{"compound": "orthorhombic Cs₂AuAs", "space_group": "Cmcm, #63", "method": "MACE-MPA-0 (machine-learned potential)", "remark": "doubtful: it relaxed to a cell whose proportions differ from the given one's by over 8%", "mean atomic volume [A^3/atom]": 39.3}
{"compound": "tetragonal MgHfN₂", "space_group": "I4₁/amd, #141", "method": "WC", "mean atomic volume [A^3/atom]": 11.1}
{"compound": "trigonal ordered Mg₀.₅Zn₀.₅S", "space_group": "P3m1, #156", "system": "at a pressure of 8 GPa", "method": "PBEsol+D3(BJ)", "mean atomic volume [A^3/atom]": 18.5}
{"compound": "TaPdGeSi", "space_group": "Pmn21", "method": "r2SCAN", "mean atomic volume [A^3/atom]": 16.0}
{"compound": "orthorhombic Zr₃WN₄", "space_group": "Pmm2, #25", "method": "PET-OMat-S (machine-learned potential)", "mean atomic volume [A^3/atom]": 11.5}
{"compound": "AlB2-type ZrB₂", "system": "ε_[11̄00] = -1.6%, uniaxial", "method": "HSE06", "mean atomic volume [A^3/atom]": 10.0, "measured": "unstrained ZrB2 (P6/mmm): volume = 10.18 Å³/atom (diffraction)"}
{"compound": "Ag2SbAlS4", "space_group": "I-4", "method": "HSE06", "mean atomic volume [A^3/atom]": 24.4}
{"compound": "InB2P3", "space_group": "P3m1", "method": "r2SCAN", "mean atomic volume [A^3/atom]": 16.0}
{"compound": "Cu3Au-type MnNi₃", "system": "ε_[110] = +1%, uniaxial", "method": "optB88-vdW", "mean atomic volume [A^3/atom]": 11.3, "measured": "unstrained MnNi3 (Pm-3m): volume = 11.60 Å³/atom (diffraction)"}
{"compound": "tetragonal AuAgCu", "space_group": "I4mm, #107", "method": "r2SCAN", "mean atomic volume [A^3/atom]": 15.4}
{"compound": "tetragonal ScFeGa₅", "space_group": "P4/mmm, #123", "method": "r2SCAN", "mean atomic volume [A^3/atom]": 15.9}
{"compound": "tetragonal Li₄OI₂", "space_group": "I4/mmm, #139", "method": "PBEsol", "mean atomic volume [A^3/atom]": 17.9}
{"compound": "NiAuIn", "space_group": "Imma", "system": "+1% uniaxial strain along [010]", "method": "PBEsol", "mean atomic volume [A^3/atom]": 18.0}
{"compound": "monoclinic InGa₂As₂Sb", "space_group": "Cm, #8", "method": "PBEsol", "remark": "doubtful: it relaxed to a cell whose proportions differ from the given one's by over 8%", "mean atomic volume [A^3/atom]": 26.3}
{"compound": "Li2YBiTe4", "space_group": "P2/m", "method": "rMS-RPBEl", "mean atomic volume [A^3/atom]": 29.9}
{"compound": "Mg4SeO3", "space_group": "Pm-3m", "method": "PBEsol+D3", "mean atomic volume [A^3/atom]": 12.5}
{"compound": "Ga3Al2P4Sb", "space_group": "R3m", "method": "r2SCAN+rVV10", "mean atomic volume [A^3/atom]": 21.8}
{"compound": "trigonal HfTa₂S₅Se", "space_group": "P3m1, #156", "method": "r2SCAN+D3(BJ)+SOC", "mean atomic volume [A^3/atom]": 20.7}
{"compound": "tetragonal IrRh₃", "space_group": "P4/mmm, #123", "method": "PET-OMat-S (machine-learned potential)", "mean atomic volume [A^3/atom]": 14.2}
{"compound": "trigonal ordered InP₀.₅Sb₀.₅", "space_group": "P3m1, #156", "method": "LDA", "mean atomic volume [A^3/atom]": 29.1}
{"compound": "tetragonal CsKNa₂Te₂", "space_group": "P4mm, #99", "method": "HSE06", "mean atomic volume [A^3/atom]": 38.2}
{"compound": "monoclinic Sc₂InGaN₄", "space_group": "P2/m, #10", "system": "+0.8% (001) biaxial strain", "method": "r2SCAN", "mean atomic volume [A^3/atom]": 11.4}
{"compound": "ZrCuAl2", "space_group": "P4/mmm", "method": "SCAN+rVV10", "mean atomic volume [A^3/atom]": 16.0}
{"compound": "cubic CdRhNiHg", "space_group": "F4̄3m, #216", "method": "HSE06", "mean atomic volume [A^3/atom]": 15.8}